Computed values

[PBEsol] SnSiO4 (space group P6_3): ε∞ (isotropic average) = 2.507, orientationally averaged refractive index in the long-wavelength limit = 1.583, ne − no = -0.017
[r2SCAN+rVV10] 1T-PtSe2 (space group P-3m1): average volume per atom = 21.2 Å3/atom; vs observed: volume 20.18 Å³/atom (diffraction)
[r2SCAN] CaCdHgF6 (space group Imm2): effective mass of electrons = 0.51 m0
[rVV10] Ni5AsTe2 (space group I4/mmm): average volume per atom = 17.0 Å3/atom
[PBEsol] Cs2KTlF4 (space group Cm): K0 = 18 GPa
[r2SCAN] TaPd2Zn (space group Fmmm): average volume per atom = 15.0 Å3/atom
[PET-OMat-S (machine-learned potential)] La2Rh2AlSi (space group P4mm) (remark: without LO-TO splitting): highest Γ-point phonon frequency = 310 cm-1
[PBEsol] Hf6PtAl2 (space group P-62m), -2% biaxial strain in the (11-20) plane: calculated Eg = 0.00 eV
[PBEsol] PbHfO3 (space group R-3): lowest zone-center optical phonon frequency (negative if imaginary) = 84.86 cm-1
[PBEsol] NbRh5 (space group Cmmm), under biaxial strain of -2.4% in the (001) plane: average volume per atom = 13.7 Å3/atom
[HISS] InGa4As3Sb2 (space group R3m) (remark: doubtful): calculated direct gap Eg,dir = 0.377 eV
[GW (G0W0@PBEsol)] AgBSnO4 (space group I-4): calculated direct gap Eg,dir = 2.942 eV
[PBEsol] bixbyite In2O3 (space group Ia-3), +3% equibiaxial strain in (111), other strain components zero (remark: doubtful: two programs disagree under PBEsol): strain energy = 24.18 meV/atom
[mBJ] Al3AsSb2 (space group Imm2): hole effective mass (harmonic mean over directions) = 0.261 m0
[HSEsol] orthorhombic MgSiN2 (space group Pna2_1): calculated Eg = 5.47 eV; vs observed: band gap 5.6 eV (wurtzite-type superstructure, orthorhombic, powder, X-ray absorption and emission spectroscopy)
[PET-OMAD-S (machine-learned potential)] CuHg2GaSe3S (space group P1): aggregate shear-wave velocity VS = 1.672 km s⁻¹, Debye temperature ΘD from the average sound velocity = 194.2 K
[PBEsol] HfTiNS (space group P-3m1) (remark: without LO-TO splitting): highest Γ-point phonon frequency = 571 cm-1
[HSE06] GaScIn2N4 (space group I4/mmm), pressure: 8 GPa: average volume per atom = 11.1 Å3/atom
[rVV10] W3VGeSi7 (space group P4mm): density of states within about 0.4 eV of the Fermi energy = 0.248 states/eV per atom
[PBEsol] In3AlSb2As2 (space group R3m), +2.4% biaxial strain in the (0001) plane: lowest zone-center optical phonon frequency (negative if imaginary) = 28.85 cm-1
[HSE06] AlBiS2 (space group C2/c): average volume per atom = 21.9 Å3/atom
[r2SCAN] Cd2Si2P3Sb (space group C2): enthalpy of formation = -0.18 eV atom⁻¹
[PBEsol] zinc-blende AlAs (space group F-43m), +1.5% uniaxial strain along [110]: lowest zone-center optical phonon frequency (negative if imaginary) = 348.4 cm-1, ε∞ (isotropic average) = 9.572, orientationally averaged refractive index in the long-wavelength limit = 3.094; vs observed: unstrained AlAs (zinc-blende, F-43m): electronic permittivity 8.2; unstrained AlAs (zincblende, F-43m): refractive index 3.3 (wavelength between 540 and 590 nm)
[HSE06] NbRuSi (space group P-6m2): average volume per atom = 14.6 Å3/atom